## ordered Cd0.6Zn0.4Te0.2Se0.8 (space group Cm)
r2SCAN+D3(BJ)-ATM results
volume: 27 Å³/atom

## Rh2Sb (space group Pnma)
r²SCAN results
volume: 16 Å³/atom
lab value: volume 15.89 Å³/atom (diffraction)

## chalcopyrite silver aluminum sulfide (space group I-42d)
r²SCAN results
volume: 21 Å³/atom
lab value: volume 20.80 Å³/atom (diffraction)

## AgAl4InSe8 (space group P-42m)
PET-OMAD-S+D3(BJ) (machine-learned potential) results
volume: 24 Å³/atom

## Ga3Ni3CoHf (space group I212121)
PBEsol results
volume: 13 Å³/atom

## GaRhY (space group Pnma)
PBEsol results
volume: 18 Å³/atom

## AgSbO2 (space group P21/m)
r²SCAN results
volume: 17 Å³/atom

## Sn2HfGeO8 (space group Immm)
SevenNet-0 (machine-learned potential) results
volume: 12 Å³/atom

## W2PtPd3 (space group Pmm2)
PBEsol results
volume: 15 Å³/atom

## sederholmite (nickel selenide)
PBEsol results
volume: 15 Å³/atom
lab value: volume 15.55 Å³/atom (diffraction)

## Nowotny–Juza MgLiAs
HSE06 results
volume: 19 Å³/atom

## ordered Cd0.25Hg0.5Zn0.25Te (space group Cm)
PBEsol results
volume: 33 Å³/atom

## Zn2Sr5 (space group C2/c)
r²SCAN results
volume: 42 Å³/atom

## W4VNb5 (space group P4/mmm)
MACE-MPA-0 (machine-learned potential) results
volume: 17 Å³/atom

## Nb2Se (space group P4/nmm)
r2SCAN+D3(BJ) results
volume: 19 Å³/atom
lab value: Nb2Se (C2/m): volume 18.51 Å³/atom (diffraction)

## Mo2TiSi2Ge4 (space group C2)
HSE06 results
volume: 14 Å³/atom